First-principles data

(001)-oriented MnP-type nickel monosilicide surface (Pnma), 11.0 Å thick
functional: GGA-PBE
E_vac − EF: 4.30 eV
lab value: NiSi (Pnma): work function 4.7 eV

Mn (Fm-3m), (110) surface, 13.5 Å film
functional: GGA-PBE
remark: doubtful
E_vac − EF: 4.43 eV
lab value: Mn (bcc): work function 4.1 eV

(100)-oriented monoclinic Hf3NbN4 surface (C2/m), 15.5 Å thick
functional: rVV10
E_vac − EF: 4.32 eV

CoAl, (110) film, about 8 Å thick, with Ti for the outermost Al
functional: RPBE
E_vac − EF: 4.50 eV

TiTe2 (Fd-3m), (001) surface, 10.8 Å film
functional: GGA-PBE
E_vac − EF: 4.93 eV
lab value: TiTe2 (1T-CdI2 type, P-3m1): work function 5.5 eV ((001) face, very-low-energy electron diffraction)

monoclinic ScVAs2Cl2 (Pm), nanosheet, layer count 2
functional: r2SCAN+rVV10
remark: doubtful
E_vac − EF: 5.01 eV

Co (Fm-3m), (110) surface, 5.0 Å film
functional: LDA
E_vac − EF: 4.78 eV
lab value: Co (fcc, Fm-3m): work function 5 eV

(001)-oriented rock-salt scandium nitride surface (Fm-3m), 11.2 Å thick
functional: PW91
E_vac − EF: 3.54 eV

B33 HfNi (Cmcm), (010) surface, 19.4 Å film
functional: GGA-PBEsol
E_vac − EF: 3.94 eV

(100)-oriented monoclinic ordered Sc0.8In0.2N surface (C2/m), 4.6 Å thick
functional: LDA
E_vac − EF: 3.94 eV

tantalum diselenide, Nb-for-Ta substitution (NbTa) in a sheet, substituted fraction x = 1/12
functional: GGA-PBEsol
E_vac − EF: 4.81 eV

(010)-oriented monoclinic Mn2CoNiP2 surface (P21/m), 5.1 Å thick
functional: revPBE
E_vac − EF: 4.25 eV

(100)-oriented tetragonal hafnium silicon telluride surface (P4/nmm), 9.1 Å thick
functional: RPBE
E_vac − EF: 3.99 eV

Ti2WSi6, film, in (100) orientation,, ~8 Å thick ({001} of the parent tetragonal lattice), outermost Si replaced by Al
functional: GGA-PBEsol
E_vac − EF: 3.40 eV

(100)-oriented tetragonal ZrCuSiAs surface (P4/nmm), 5.5 Å thick
functional: WC
E_vac − EF: 4.50 eV

(010)-oriented orthorhombic TaW surface (Cmmm), 4.6 Å thick
functional: RPBE
E_vac − EF: 4.58 eV